Q: What does HSE give for ordered Mg0.5Cd0.5Be2As2 [R3m]?
A: The computed E_g (direct) is 1.67 eV and the D_calc is 4.77 g/cm3.

Task: estimate the r²SCAN result for NpNi [Fd-3m] (spin-restricted).
Answer: bulk modulus K 213 GPa

Q: What does r2SCAN+U give for Li3Ni3TiO8 [C2/m]?
A: The net magnetization is 0.20 μB per atom.

Q: What does r²SCAN give for RbRuOF4 [P4/mmm]?
A: The D_calc is 3.78 g/cm3, the energy relative to the most stable decomposition products is -23 meV atom⁻¹ and the atomization energy per atom is 4.13 eV per atom.

Q: What does r²SCAN give for LaAl2(BO3)3 [P321]?
A: The mean atomic volume is 9.7 Å³ per atom.

Q: What does HSE give for CsLuO2 [P63/mmc]?
A: The mean atomic volume is 17.7 Å³ per atom.

Q: What does HSE give for Na2Ca3Sb4 [P21]?
A: The computed E_g is 0.86 eV.

Task: estimate the r2SCAN+rVV10 result for Ni2MnGeO6 [C2/m].
Answer: computed E_g 0.32 eV

Task: estimate the r²SCAN result for Gd2Ni [I4/mcm].
Answer: enthalpy of formation -0.17 eV per atom

Task: estimate the r²SCAN result for KYGeS4 [P21].
Answer: computed E_g 2.88 eV
As measured, it has a band gap of 3.15 eV.

Task: estimate the GGA-PBE result for KIrO3 [Fd-3m].
Answer: net magnetization 0.07 μB per atom

Task: estimate the r²SCAN result for NaAgCl4 [P21/c].
Answer: r2SCAN electronic dielectric constant 3.75